Computed values

LuY₅Cu₆Ge₆ (No. 146), nonmagnetic calculation | r²SCAN+rVV10 | V/N 18.5 Å3/atom
Pt₂P (No. 33) | the learned potential PET-MAD, at its own relaxed structure and not DFT's | mean atomic volume of the MLFF-optimized structure 16.09 Å3/atom | MLIP formation energy (MLIP-relaxed structures) -0.397 eV/atom | ML-potential decomposition energy (negative if stable, all structures relaxed with the same potential) 81 meV atom⁻¹
Ti₄CO₂ (No. 139) | r²SCAN+rVV10 | theoretical density 5.10 g/cm3 | energy above the convex hull of competing phases 89 meV atom⁻¹ | cohesive energy E_c 6.67 eV/atom | DOS at E_F 0.62 per eV per atom
Ir₄Ge₃ (No. 63) | DFT (r2SCAN) | formation enthalpy -0.10 eV/atom
SnCl2 (Fm-3m) | DFT (r2SCAN) | shear modulus μ 12 GPa | tensile modulus 32 GPa
Be₂PdBr₄Cl₂ (No. 12) | optB86b-vdW | calculated band gap E_g 1.12 eV
ScZrPS₆ (No. 15) | hybrid DFT (HSE06) | calculated E_g (direct) 2.48 eV
YAlO₃ perovskite | diffusion Monte Carlo on cohesion (with LDA's fixed nodes) | cohesive energy E_coh from diffusion quantum Monte Carlo 6.97 eV/atom
Mn₂₂GaB₆ (No. 225), (100) surface | DFT (r2SCAN) | surface energy γ 2.32 J/m²
CuOs₂O₆ (No. 136) | r²SCAN+U | theoretical density 9.41 g/cm3 | energy above the convex hull of competing phases -15 meV atom⁻¹ | DOS at E_F 0.31 per eV per atom
Y₂Cr₂S₅ (No. 62) | r²SCAN+rVV10 | theoretical density 4.15 g/cm3 | energy above the convex hull of competing phases 49 meV atom⁻¹ | cohesive energy E_c 5.21 eV/atom | DOS at E_F 0.16 per eV per atom
Zn₆Fe₁₀S₂₁ (No. 8) | hybrid DFT (HSE06) | calculated band gap E_g 0.00 eV
Mn₂GaC (No. 194) | DFT (r2SCAN) | site magnetic moment (max.) 2.40 μB | μ_0M 0.00 T | absolute value of the spin polarization at E_F 0.00 % | magnetic energy difference ΔE = E_other − E_FM (lowest-energy other order) -32 meV per magnetic atom
Th₂TcCo₃ (No. 12) | DFT (r2SCAN) | theoretical density 11.79 g/cm3 | energy above the convex hull of competing phases 72 meV atom⁻¹ | cohesive energy E_c 5.44 eV/atom | DOS at E_F 0.68 per eV per atom
Zn₅N₃ (No. 162) | DFT (r2SCAN) | formation enthalpy 0.01 eV/atom
SrCaRuH6 (F-43m) | DFT (r2SCAN) | shear modulus μ 38 GPa | tensile modulus 92 GPa
defect chalcopyrite HgGa2S4 (I-4) | DFT (r2SCAN) | V/N 22.8 Å3/atom; vs observed: volume 22.21 Å³/atom (diffraction)
Ta3C (C2/m), no spin | DFT (r2SCAN) | V/N 15.0 Å3/atom
MgMn₂C (No. 194) | DFT (r2SCAN) | V/N 12.8 Å3/atom
Ba₂Sb₂Te₅ (No. 14) | DFT (r2SCAN) | magnetization M 0.00 μB per atom
Mn₂TaO₆ (No. 102) | DFT (r2SCAN) | bulk modulus K 214 GPa
Gd₂W₂O₉ (No. 14) | DFT (r2SCAN) | V/N 12.4 Å3/atom
YCuSe2 (P3m1) | r²SCAN+rVV10 | V/N 22.8 Å3/atom
La₂FeMoO₆ (No. 14) | hybrid DFT (HSE06) | formation enthalpy -2.67 eV/atom
Zn2MoSiN4 (R3m) | DFT (r2SCAN) | theoretical density 6.13 g/cm3 | energy above the convex hull of competing phases 207 meV atom⁻¹ | cohesive energy E_c 4.55 eV/atom
Ni2FeSbO6 (Pna21) | r²SCAN+U (remark: the magnetic order is undecided) | magnetization M 0.00 μB per atom
OsNbO₄ (No. 4) | DFT (r2SCAN) | theoretical density 8.61 g/cm3 | energy above the convex hull of competing phases 62 meV atom⁻¹ | cohesive energy E_c 6.34 eV/atom | DOS at E_F 0.09 per eV per atom
InGe₃N₅ (No. 14) | DFT (r2SCAN) | theoretical density 5.55 g/cm3 | energy above the convex hull of competing phases 52 meV atom⁻¹ | cohesive energy E_c 4.32 eV/atom
BaNi₂Fe₂N₄ (No. 15) | DFT (r2SCAN) | theoretical density 5.49 g/cm3 | energy above the convex hull of competing phases 85 meV atom⁻¹ | cohesive energy E_c 4.69 eV/atom | DOS at E_F 0.37 per eV per atom
VCo (No. 221), (111) surface | r²SCAN+rVV10 | surface energy γ 3.43 J/m²
Si3O4N2H2 (C2/c) | r²SCAN+rVV10 | V/N 10.7 Å3/atom
Ba₄Ca₃MgSi₄ (No. 6) | hybrid DFT (HSE06) | calculated band gap E_g 0.59 eV